formula, space group, system, functional, result, observed
orthorhombic WSnO5, No. 26, "+3% equibiaxial strain in (100), other strain components zero", DFT-PBEsol, average nearest-neighbour interatomic distance 1.862 Å; maximum first-shell O–neighbour separation r_max 2.051 Å, -
rhombohedral Ga2PSb, No. 160, -1.2% biaxial strain parallel to (11-20), PET-MAD-S 1.6 (machine-learned potential), total energy per atom referenced to zero strain 3.074 meV per atom; average in-plane stress (σxx + σyy)/2 (tensile > 0) -1.683 GPa, -
TiRuO4, P-421m, +0.5% uniaxial strain along [001], DFT-PBE, cell length a 4.656 Å; unit cell dimension c 5.908 Å; calculated density 5.520 g/cm^3; average nearest-neighbour interatomic distance 1.946 Å; minimum first-shell distance around Ti 1.943 Å; maximum first-shell Ti–neighbour separation r_max 2.030 Å, -
orthorhombic Ni7PdCoFe3, No. 25, -, PET-OMat-S (machine-learned potential), formation enthalpy -0.07 eV per atom, -
low clinoenstatite MgSiO3, -, -, HSE06@PBE, calculated bandgap 6.50 eV, "MgSiO3 (enstatite, Pbca): band gap = 8.8 eV (300 K, normal-incidence specular reflectance)"
orthorhombic ZrCoH3, No. 63, treated as non-magnetic, MS2, electronic density of states near the Fermi level (within about 0.2 eV) 0.471 states/eV per atom, -
Tl2Se, -, sheet, WC, calculated minimum vertical band gap 1.510 eV, -
orthorhombic PbCsIClBr, No. 47, applied [010]–[100] shear of +4.5%, HSE06@PBE, calculated bandgap 1.91 eV, -
Cd3ZnSe4, Cm, -, DFT-PBEsol, electron effective mass 0.06 m₀, -
tetragonal NbLi2Se2, No. 115, "100% unlike-species pairs, P-4m2 ordering", rev-vdW-DF2, electronic density of states near the Fermi level (within about 0.4 eV) 0.758 states/eV per atom; energy measured from that of the P-4m2 ordering with an unlike-pair fraction of 67% -12.13 meV per atom, -
C54 TiSi2, No. 70, -3% uniaxial deformation along [001], PET-OMAD-S (machine-learned potential), atomic volume 13.5 A^3/atom, unstrained TiSi2 (Fddd): volume = 14.14 Å³/atom (diffraction)
rutile HfO2, -, -, DFT (r2SCAN), formation enthalpy -3.76 eV per atom, "HfO2 (phase not stated): formation enthalpy = -273.6 kcal/mol, or -3.955 eV/atom (298.15 K, combustion calorimetry)"